Simulation summary

rhombohedral PbSiC3 (R-3m) was studied in SCAN, where its density of states within about 0.2 eV of the Fermi level equals 0.103 states/eV per atom.
β-magnesium silver antimonide (P4/nmm) was studied in PET-MAD-S 1.6 (machine-learned potential), where its volume equals 22.2 Å³/atom. In experiments on MgAgSb (I-4c2), the volume is 22.27 Å³/atom (diffraction).
tetragonal Rb2NaTiOF5 (I4mm) was studied in SevenNet-l3i5+D3(BJ) (machine-learned potential), where its bulk modulus equals 43 GPa.
Within DFT (r2SCAN), orthorhombic In3Al2P4Sb (Imm2) (-0.8% uniaxial strain along [100]) is found to have an energy relative to the unstrained cell of 0.513 meV/atom and a uniaxial stress, positive in tension of -0.816 GPa.
Within hybrid DFT (HSE06), tetragonal Lu3Ni2O6 (I4/mmm) (on the lattice of La3Ni2O6) (remark: doubtful) is found to have a net moment of 0.09 μB/atom.
tetragonal NbMnRu2 (P4/mmm) was studied in optB86b-vdW (remark: doubtful: it includes the strain energy of another functional's geometry), where its energy of formation equals -0.11 eV/atom.
orthorhombic W3Ge2Si4 (C222) was studied in hybrid DFT (HSE06), where its volume equals 13.8 Å³/atom.
trigonal Zr2TaVN4 (P3m1) was studied in MACE-MPA-0 (machine-learned potential), where its volume equals 10.9 Å³/atom.